FeB-type TiB | DFT (LDA) | cell volume per atom: 10.2 A^3/atom; vs expt.: volume = 10.67 Å³/atom (diffraction)
WMo$_{2}$ in #69, +3% uniaxial strain along [001] | DFT-PBEsol | cell volume per atom: 15.6 A^3/atom
γ-Mg$_{2}$SiO$_{4}$ | PW91 | cell volume per atom: 9.6 A^3/atom; vs expt.: volume = 9.36 Å³/atom (diffraction)
KRbMn2O3 in R-3m, at 3 GPa | PET-OMat-S (machine-learned potential) | cell volume per atom: 21.9 A^3/atom
Ba2SrPbO in P4/mmm, +1.2% biaxial strain in the (001) plane | DFT-PBEsol | cell volume per atom: 31.2 A^3/atom
MoSiC2 in P3m1, -1.5% biaxial strain in the (0001) plane | DFT-r2SCAN | cell volume per atom: 11.3 A^3/atom
TaSi6C5Ge2 in R3m | rev-vdW-DF2 | cell volume per atom: 13.5 A^3/atom
MgFe$_{3}$Ge$_{2}$O$_{8}$ in #12 | PBE+U | cell volume per atom: 11.9 A^3/atom
Ga$_{4}$PAs$_{2}$Sb in #160 | GFN1-xTB (tight binding) | cell volume per atom: 24.8 A^3/atom
HfTi4Se10 in P-3m1, -0.75% uniaxial strain along [1-100] | PBE+D3(BJ) | cell volume per atom: 21.1 A^3/atom
Mg$_{2}$CdZnO$_{4}$ in #99 | rev-vdW-DF2 | cell volume per atom: 11.9 A^3/atom
2H-ZnS, +2% biaxial strain in the (0001) plane | DFT-PBE | cell volume per atom: 20.8 A^3/atom; vs expt.: unstrained ZnS (P63mc): volume = 19.81 Å³/atom (diffraction)
InGaPAs in #156, -2.4% biaxial strain in the (0001) plane | DFT-PBEsol | cell volume per atom: 23.1 A^3/atom
ordered CdS$_{0.5}$Te$_{0.5}$ in #156, +0.75% biaxial strain in the (0001) plane | Stillinger-Weber (force field) | cell volume per atom: 29.4 A^3/atom
Ga4PAs3 in Amm2, +1.2% uniaxial strain along [100] | DFT-PBE | cell volume per atom: 23.1 A^3/atom
Ge$_{2}$InGaTe$_{5}$ in #156, -2% biaxial strain in the (0001) plane | rev-vdW-DF2 | cell volume per atom: 27.7 A^3/atom